## Cd2HgSeTe2 (P3m1), (11-20) surface, 9.0 Å film
PBEsol results
calculated bandgap: 1.08 eV

## MgCdZnO₃ (P2₁/m, monoclinic)
HSE06 results
calculated bandgap: 2.58 eV

## AlIn₅N₆ (P31m, trigonal)
RPBE results
calculated bandgap: 0.50 eV

## L12 Pd₃Sn(111) surface (Pm3̄m, cubic), 9.2 Å thin film
r2SCAN results
calculated bandgap: 0.00 eV

## CdSnMoO₆(112̄0) surface (P312, trigonal), 8.0 Å thin film
PBE results
calculated bandgap: 1.59 eV

## AuCu₂AsSeS₃ (Cm, monoclinic)
PBE+D4 results
calculated bandgap: 0.00 eV

## β-LiAsSe₂(010) surface, 13.5 Å thin film
PBE results
calculated bandgap: 0.64 eV
lab value: bulk LiAsSe2 (Cc): band gap 1.11 eV (powder)

## Ca3CO (Pm-3m)
PBEsol results
calculated bandgap: 0.32 eV

## Cs₂PdF₆(110) surface (Fm3̄m, cubic), 12.6 Å thin film
PBEsol results
calculated bandgap: 2.02 eV

## ordered In₀.₂₅Ga₀.₇₅Se (Cm, monoclinic), isolated sheet, 2-layer slab
rev-vdW-DF2 results
calculated bandgap: 1.14 eV

## ScAl3N4 (P-43m)
LDA results
calculated bandgap: 3.17 eV

## RuRh(100) surface (C2, monoclinic), 12.6 Å thin film
PBEsol results
calculated bandgap: 0.00 eV

## CaMgH₄(100) surface (P2₁/m, monoclinic), 11.5 Å thin film
PBE+D4 results
calculated bandgap: 2.60 eV

## Cu3In2AlO6 (C2/m), (100) surface, 7.1 Å film
PBE results
calculated bandgap: 0.16 eV

## AlB2N3 (Imm2), (100) surface, 4.1 Å film
LAK results
calculated bandgap: 1.80 eV

## Sn₄GeCSi₁₀ (Pm, monoclinic)
PBE results
calculated bandgap: 0.00 eV